1. Pb8C7Ge (space group P3m1): rev-vdW-DF2 formation energy 1.3 eV/atom
2. Pb2ZrTiO6 (space group #38): r²SCAN (remark: doubtful) shortest distance from Pb to another atom 2.381 Å
3. Y3Sc2GaN6 (space group #156): PET-OMat-S (machine-learned potential) formation energy -1.5 eV/atom
4. CaF2-type NiSi2, +3% uniaxial strain parallel to [001]: GFN1-xTB (tight binding) energy relative to the unstrained cell -1.202 meV/atom, uniaxial stress, positive in tension -0.479 GPa
5. beta-HgS (space group F-43m): r²SCAN density 7.333 g/cm³, lattice constant a 5.951 Å, mean distance from the Hg site to its 4 nearest neighbours 2.577 Å [lab value: density = 7.8 g/cm³ (metacinnabar), a = 5.872 Å (zinc blende)]
6. spinel CdCr2S4: PBEsol volume 19 Å³/atom [lab value: volume = 19.05 Å³/atom (diffraction)]
7. CoFe (space group #123), in the CoPt lattice: PBE magnetic moment 2.2 μB/atom [lab value: unstrained CoFe (phase not stated): saturation moment per atom = 2.4 μB (293 K)]
8. GaTe, ultrathin sheet, -2% in-plane biaxial strain: r²SCAN electron affinity 3.6 eV